DFT results

Calculations on Sc2CO (R-3m) (+0.8% biaxial strain in the (0001) plane) with DFT (r2SCAN) yield a strain energy of 1.803 meV atom⁻¹ and a mean in-plane stress (negative in compression) of 3.223 GPa. When unstrained SrFeO2 (P4/mmm) is measured, the volume is 13.84 Å³/atom (diffraction). With WC, we obtain for SrFeO2 (P4/mmm) (+2.4% biaxial strain in the (001) plane) a volume per atom of 13 Å^3/atom. Calculations on MgZn2O3 (Cm) (Cm order with 39% unlike pairs) with DFT (LDA) yield a heat of formation of -2.1 eV/atom. With DFT-PBEsol, we obtain for cubic HInO2 (Pa-3, No. 205) a VRH shear modulus G of 75.70 GPa, a Young's modulus E in the Hill approximation of 197.4 GPa, a C11 of 275.9 GPa, a C12 of 113.9 GPa and a C44 of 72.38 GPa. Calculations on monoclinic ordered CsGeBr1.5I1.5 (Cm, No. 8) with GW (G₀W₀@PBEsol) yield a calculated direct band gap of 0.934 eV. With SevenNet-0 (machine-learned potential), we obtain for trigonal YAl2Si2 (P-3m1, No. 164) (under an applied pressure of 2 GPa) (remark: without LO-TO splitting) a highest Γ-point phonon frequency of 354 cm-1. When unstrained Sn (I41/amd) is measured, the volume is 27.06 Å³/atom (298 K, diffraction). With PET-OMat-S (machine-learned potential), we obtain for beta-elemental tin (I41/amd, No. 141) ((001)-plane biaxial strain: +1%) a volume per atom of 29 Å^3/atom. Calculations on cubic Mo6SiAs (Pm-3, No. 200) with revPBE (remark: doubtful: it includes the strain energy of another functional's geometry) yield a heat of formation of -0.2 eV/atom.